compound; space group; system; method; remark; result; measured
monoclinic CdSbSe₂Cl; C2/m; -; GGA-PBEsol; -; volume 25.7 Å³/atom; -
Sr3V2O8; R-3m; -; GGA-PBEsol; -; calculated smallest direct gap 3.769 eV; band gap = 3.45 eV (powder, 295 K, UV-visible diffuse reflectance)
hexagonal Nb₄Al₃; P6/mmm; -; PET-OMAD-S (machine-learned potential); -; bulk modulus 149 GPa; -
tetragonal Ti₄CoAg; P4/mmm; -; PBEsol+SOC; -; net magnetic moment 0.05 μB/atom; -
monoclinic SeOCl₂; P2₁/m; -; HSE06+BSE; -; median energy of the optical transitions 8.230 eV; -
monoclinic FeTi₂Si₂; C2/m; -; GGA-PBEsol; doubtful: two programs disagree under PBEsol; extinction coefficient at 589 nm 2.817; -
BaTi2O5; Pnma; +0.8% uniaxial strain along [010]; rigid-ion Morse (force field); -; "energy relative to the unstrained cell 0.373 meV/atom; uniaxial stress, positive in tension 1.056 GPa"; -
orthorhombic NbV₂Si; Ama2; (100)-plane biaxial strain: +0.5%; PET-MAD-S 1.6 (machine-learned potential); -; volume 14.1 Å³/atom; -
tetragonal EuHCl; P4/nmm; +0.5% strain applied along the [110] axis; PBEsol+U; -; largest spin moment on one atom 6.777 μB; -
rhombohedral Zn₇S₅SeTe; R3m; -; GGA-PBEsol; -; formation energy -0.69 eV/atom; -
Cs2InH5; P4/mmm; -1% uniaxial strain along [110]; HSE06 hybrid DFT; -; calculated band gap 2.50 eV; -
CdBeTiSe4; I-4; -; GGA-PBEsol; doubtful; hole mass (harmonic mean over directions) 1.208 m_e; -
trigonal TaW₂S₄Se₂; P3m1; (0001)-plane biaxial strain: +2.25%; r²SCAN+D3(BJ); -; "lattice constant a 3.332 Å; lattice constant c 19.24 Å; density 7.491 g/cm³; mean distance to the nearest neighbour 2.486 Å; shortest distance from S to its first shell of neighbours 2.445 Å; longest distance from S to its first shell of neighbours 2.446 Å"; -
Ta2CoAg; Pmm2; on the lattice of Mo2CoAg; r²SCAN-L; -; "density of states within about 0.2 eV of the Fermi level 0.941 states/eV per atom; mean Fermi velocity 2.902 10⁵ m/s"; -
orthorhombic Sr₂Cu₂O₅; Pbam; -; r²SCAN+D3(BJ); -; volume 12.1 Å³/atom; -
Ba2Mo2NO5; P4/mmm; -; DFT-LDA; doubtful: it includes the strain energy of another functional's geometry; formation energy -2.63 eV/atom; -